Calculated properties

SnSi$_2$C$_3$ (I-4m2, tetragonal), under biaxial strain of -1.2% in the (001) plane by HSE06@PBE -> theoretical smallest direct gap 2.658 eV
Y$_2$FeAlO$_6$ (Fm-3m, cubic), under 5 GPa by GGA-PBE -> lattice constant a 7.390 Å, density 5.869 g/cm³, mean distance to the nearest neighbour 1.994 Å, shortest distance from O to its first shell of neighbours 1.836 Å, longest distance from O to its first shell of neighbours 1.859 Å, change in volume -2.309 %
Co$_2$Li$_{11}$ (I-43m, cubic) by GGA-PBE (remark: not the ground state) -> magnetic moment 0.15 μB per atom
β-cristobalite SiO$_2$ (Fd-3m, cubic), -1.2% strain applied along the [111] axis by DFT-LDA -> volume 16.9 Å³ per atom; vs measured: unstrained SiO2 (Fd-3m): volume 15.04 Å³/atom (diffraction)
HfSiO4 (P-6m2), -3% biaxial strain in the (0001) plane by HSE06@PBE -> theoretical band gap 6.17 eV; vs measured: unstrained HfSiO4 (amorphous): band gap 6.0 eV
GaPO$_4$ (I-4, tetragonal) by GGA-PBEsol (remark: without LO-TO splitting) -> highest zone-center phonon 1034 cm⁻¹
ordered Si$_{0.5}$Ge$_{0.25}$Sn$_{0.25}$ (Pmm2, orthorhombic), under biaxial strain of -0.8% in the (001) plane by PBE0 (remark: doubtful: the step to a band edge, which was taken from another method's bands, may not hold here) -> theoretical band gap 1.17 eV
GeBi$_2$Te$_4$, 2D slab, uniaxial Δa/a$_0$ = +1%, with a the shortest lattice vector by PW91 -> electron effective mass 0.12 electron masses
ordered InCl$_{0.5}$Br$_{0.5}$, 2D slab, biaxial strain ε$_∥$ = +3% by GGA-PBE (remark: doubtful) -> electron affinity 2.74 eV
Y$_3$Al$_2$BN$_6$ (P3m1, trigonal) by LAK -> electron effective mass 0.28 electron masses
Ag$_5$PS$_4$Cl$_2$ (Amm2, orthorhombic) by GGA-PBEsol (remark: doubtful) -> hole mass (harmonic mean over directions) 0.884 m_e
Zn$_4$Sb$_2$S (P4/mmm, tetragonal) by PET-MAD-S 1.6 (machine-learned potential) -> volume 22.6 Å³ per atom
GaBNAs (P3m1, trigonal), under 1 GPa by DFT-LDA -> theoretical band gap 0.00 eV
YScAlN$_3$ (P3m1, trigonal) by GGA-PBE -> volume 11.6 Å³ per atom
LaGe2SbTe5 (P3m1) by rev-vdW-DF2 -> density 6.115 g/cm³, mean distance to the nearest neighbour 3.021 Å, lattice constant a 4.342 Å, lattice constant c 17.37 Å, mean distance from the La site to its 6 nearest neighbours 3.198 Å
Cr$_3$NiBi$_4$ (P-3m1, trigonal) by LAK -> magnetic moment 1.35 μB per atom